First-principles data

Crystal, Symmetry, Theory, Remark, Result, experiment
Ag2ICl4, C2/m, r²SCAN+rVV10, -, resistivity times mean free path along worst axis 313 ×10⁻¹⁶ Ω m², -
monoclinic Tl2Ag(CO3)2, C2/m, r2SCAN, -, "sizes of spin moments (with spin-orbit coupling, Ag) 0.26 μB", -
monoclinic SrHgTi2O6, C2/c, r2SCAN, -, mean Bader charge (Sr) 1.67 e; mean Bader charge (Hg) 1.03 e; mean Bader charge (Ti) 2.26 e; mean Bader charge (O) -1.20 e, -
cubic Cu3Sn4O12, Im-3, r2SCAN, -, plasma frequency 0.86 eV; rms Fermi velocity 0.66 ×10⁵ m/s; resistivity times mean free path 47.5 ×10⁻¹⁶ Ω m²; spin polarisation of current 100 %, -
Hf3TaRh2, P4/mmm, r2SCAN, -, "electrons per atom (filled shells, Hf 5d) 2.9; band centre from the Fermi level (filled shells, Hf 5d) -2.61 eV; electrons per atom (filled shells, Ta 5d) 4.0; band centre from the Fermi level (filled shells, Ta 5d) -1.70 eV; electrons per atom (filled shells, Rh 4d) 8.3; band centre from the Fermi level (filled shells, Rh 4d) -3.35 eV", -
α-MnF4, -, r²SCAN+U, -, electron density of states mass 7.0 m_e; effective density of conduction states at 300 K 4.7e+20 per cm³; distance to the next conduction band of its spin 0.00 eV; hole mass 23 m_e; hole density of states mass 11 m_e; effective density of valence states at 300 K 9.7e+20 per cm³, -
rhombohedral Rb2Np3RuO12, R-3m, r2SCAN, -, net moment 0.17 μB per atom, -
orthorhombic Li2CaTa2O7, Cmcm, r2SCAN, -, density 6.37 g/cm³, -
hexagonal NdRh3B2, P6/mmm, r2SCAN, 4f levels left out, calculated band gap 0.00 eV, -
LiCaSb, Pnma, r2SCAN, -, energy of formation -1.11 eV per atom, -
tetragonal Fe4Pt, I4/m, r²SCAN + spin-orbit coupling, -, magnetic anisotropy constant -5.69 MJ/m³; magnetic anisotropy energy -0.56 meV per magnetic atom; spin magnetisation 2.19 T, -
tetragonal WOF4, I4, r²SCAN+rVV10, -, elastic constant (C16) 2.6 GPa, -
Cr2O3, Pbcn, r²SCAN+U, -, volume 9.4 Å³ per atom, Cr2O3 (R-3c): volume 9.64 Å³/atom (diffraction)
tetragonal Ag6AuBi, P4/mmm, r2SCAN, -, states at the Fermi level 0.27 per eV per atom, -
orthorhombic Ta4GaC2, Cmcm, r2SCAN, -, elastic constant (C11) 374 GPa; elastic constant (C12) 208 GPa; elastic constant (C13) 177 GPa; elastic constant (C22) 318 GPa; elastic constant (C23) 205 GPa; elastic constant (C33) 379 GPa, -
Mn2NbV3O12, Pm, r²SCAN+U, -, "electrons per atom (filled shells, Mn 3d) 5.1; band centre from the valence band top (filled shells, Mn 3d) -2.86 eV; electrons per atom (filled shells, Nb 4d) 2.6; band centre from the valence band top (filled shells, Nb 4d) -4.99 eV; electrons per atom (filled shells, V 3d) 2.9; band centre from the valence band top (filled shells, V 3d) -4.77 eV", -